Simulation summary

Task: estimate the PBEsol result for a (11-20) slab of NbCrGaC (P63mc) (t_film = 6.0 Å).
Answer: average DOS within approximately ±0.2 eV of the Fermi level 0.813 states/eV per atom

Task: estimate the r2SCAN result for a (100) slab of Tl2MnSnTe4 (I-42m) (t_film = 12.6 Å) (remark: not the ground state).
Answer: ionization potential (IP) 5.4 eV

Q: What does LDA give for a (110) slab of MnGe4Se5 (I4) (t_film = 12.3 Å)?
A: The magnetic moment per atom is 0.5 μ_B/atom.

Task: estimate the r2SCAN result for Ca3Al2Ge4 (C2/m).
Answer: unit cell dimension a 12.22 angstrom, b 4.066 angstrom, c-axis length 8.609 angstrom, ρ_calc 3.870 g cm⁻³, average nearest-neighbor distance ⟨d_NN⟩ 2.684 angstrom and β (conventional cell) 111.2 deg

Q: What does r2SCAN+rVV10 give for Se_{Br} (site 1 of 2) in Tl2ReBr6 (C2/m) (1 of 24 replaced) (remark: not the ground state)?
A: The substitution energy is 1.5 eV.

Task: estimate the HSE06 result for Ca3Pt2In3 (P-62m).
Answer: calculated band gap 0.0 eV

Task: estimate the r2SCAN+D3(BJ) result for a nanosheet of BiSbSe3 (Pmn21) (layer count 1).
Answer: average nearest-neighbor distance ⟨d_NN⟩ 2.732 angstrom, thickness between the outermost atoms 6.235 angstrom, unit cell dimension a 4.056 angstrom and b 10.00 angstrom

Q: What does PET-OMat-S (machine-learned potential) give for CaPtGe (P213)?
A: The volume per atom is 23 Å³ per atom.
Measurements on CaPtGe (Pnma) find a volume of 19.59 Å³/atom (diffraction).

Q: What does r2SCAN+SOC give for neutral V_{Nb} (next to 6 Mo, 6 Nb and 2 W) in Nb5W2Mo5 (C2/m) (36-atom simulation cell, with respect to the elemental phases)?
A: The formation energy E_f is 4.1 eV.

Q: What does PET-MAD-S 1.6 (machine-learned potential) give for a (100) slab of ZrTaC2 (P4/nmm) (t_film = 6.4 Å)?
A: The γ_surf is 3.4 J/m2.

Q: What does optPBE-vdW give for a (0001) slab of NpI3 (neptunium triiodide) (P63/m) (t_film = 6.8 Å) (remark: not the ground state)?
A: The electron affinity (EA) is 4.8 eV.

Q: What does PBEsol give for Al5As3Sb2 (R3m)?
A: The electron effective mass is 0.10 mₑ.

Q: What does r2SCAN+rVV10 give for neutral V_{S} (next to 1 Al, 1 Ga and 1 In) in InGaAl2S6 (C2/c) (40-atom simulation cell, with respect to the elemental phases)?
A: The formation energy E_f is 2.5 eV.

Task: estimate the r2SCAN result for a (010) slab of SrZrSe3 (strontium zirconium selenide) (Pnma) (t_film = 7.9 Å).
Answer: calculated band gap 1.7 eV

Q: What does PET-MAD-S 1.6 (machine-learned potential) give for a neutral Au vacancy (site 3 of 3) in Sr2Au4InGa3 (P-4m2) (30-atom cell, from the pure elements)?
A: The formation energy E_f is 1.3 eV.

Task: estimate the PBEsol result for Sr_{Y} in CaY2O4 (Cmcm) (1 of 8 replaced).
Answer: substitution energy 4.4 eV

Task: estimate the r2SCAN result for Mg2Sc3Pd3 (P63/mcm).
Answer: unit cell dimension a 7.932 angstrom and c-axis length 5.510 angstrom

Task: estimate the r2SCAN+D3(BJ)-ATM result for a neutral In-on-Se antisite (next to 3 Bi and 3 In) in In2Bi2Se5 (P-3m1) (36-atom cell).
Answer: calculated gap between the highest occupied and lowest unoccupied levels 0.000 eV

Q: What does r2SCAN give for a neutral Fe vacancy (next to 6 Fe and 8 Ti) in Ti4Fe5Al (P4/mmm) (40-atom cell, from the pure elements)?
A: The formation energy E_f is 2.1 eV.

Task: estimate the MACE-MPA-0 (machine-learned potential) result for the (100) surface of Sr2MnO3F (P4/nmm) (3.8 Å film) (remark: not the ground state).
Answer: γ_surf 0.7 J/m2

Q: What does PBEsol give for In2AlAsSb2 (P1)?
A: The volume per atom is 30 Å³ per atom.

Task: estimate the LDA result for Ru substituting for Nb in 1T-NbS2 (P-3m1) (1 in 9) (remark: doubtful: it includes the strain energy of another functional's geometry).
Answer: substitution energy 1.9 eV

Q: What does r2SCANh give for Cu3TaS3Te (R3m)?
A: The calculated largest eigenvalue gap in the neighborhood of the Fermi level is 2.358 eV and the calculated gap between the highest occupied and lowest unoccupied levels is 2.358 eV.

Task: estimate the PBEsol result for a (110) slab of Y2CuGa (P4/mmm) (t_film = 12.1 Å).
Answer: average DOS within approximately ±0.2 eV of the Fermi level 0.807 states/eV per atom